How well do first-principles methods describe V(C4O4)F·2H2O (P21/c)?

Volume. Calculations give 9.94 Å³/atom with r²SCAN+U+rVV10. In the lab it is 10.15 Å³/atom (295 K, diffraction).